At the LDA level, a sheet of ScSnSbTe4 [R3m] (1 layer) shows a calculated band gap of 0.61 eV.
According to r2SCAN+rVV10, the (010) face of Mo2 Ti1 [Fmmm] (6.9 Å thin film) has a N(E) within ~0.2 eV of EF of 1.278 states/eV per atom.
At the PET-OMat-S+D3(BJ) (machine-learned potential) level, I substituting for Se (site 2 of 4) in Mo1 S1 Se1 [Pm] (on 1 of 8 sublattice sites) shows a substitution energy of 0.84 eV.
According to LDA, the (001) face of B11 ZrAg [P4/nmm] (19.6 Å thin film) has a N(E) within ~0.2 eV of EF of 0.883 states/eV per atom.
According to TPSS, Ge2PbC3 [P3m1] has a N(E) within ~0.4 eV of EF of 0.177 states/eV per atom.
At the RPBE level, the (100) face of Ag2 K1 Sb1 Te4 [I-42m] (18.3 Å thin film) shows an EA of 3.83 eV.
At the MACE-MPA-0 (machine-learned potential) level, the (11-20) face of Ag1 Co1 [P-6m2] (9.5 Å thin film) shows a specific surface energy of 0.70 J m⁻².
According to PBE, a neutral As-on-Sb antisite in As3 Ga4 Sb1 [P-43m] (32-atom cell, chemical potentials of the pure elements) has a defect formation energy of -0.51 eV.
At the PBE level, Na2BiSbSe4 [Imma] shows an electron band mass of 0.25 m0.
According to PBE, Al substituting for Ge (site 1 of 2) in Ge2 Hf1 O8 Sn1 [I-4] (on 1 of 8 sublattice sites) has a total spin magnetic moment of the cell of 1 Bohr magnetons and a highest spin moment of any atom of 0.095 Bohr magnetons.
At the PBE level, Bi1 K4 O12 Sb2 Ta1 [I4/mmm] shows a mixing enthalpy with respect to P4/mmm K2TaSbO6 and P4/mmm K2BiSbO6 of 4.748 meV per atom.
According to PBEsol, the (11-20) face of Cd1 N1 Sb1 Si1 [P3m1] (3.9 Å thin film) (remark: doubtful: it includes the strain energy of another functional's geometry) has a specific surface energy of 0.39 J m⁻².
At the optB86b-vdW level, pyrite-type SiP2 [Pa-3] shows a calculated band gap of 0.00 eV. Experiment gives SiP2 (Pnma) an optical gap of 2.06 eV (5.5 K, A-exciton photoluminescence).
At the PBE+D3 level, a freestanding sheet of Hg1 Se2 Sn1 [Cm] (3-layer) shows a VBM depth below vacuum of 5.37 eV.
According to rev-vdW-DF2, a freestanding sheet of Bi1 Ge1 Sb1 Se4 [R3m] (2-layer) (remark: doubtful) has an electron work function of 5.87 eV.
According to PBE, a (0001)-oriented film of Ti (titanium) (about 14 Å thick, with cobalt in place of the outermost titanium) has a mean nearest-neighbour distance of 2.554 Å, a thickness excluding van der Waals radii of 10.46 Å and a shortest interatomic distance between a substituted site and the remainder of the film of 2.395 Å.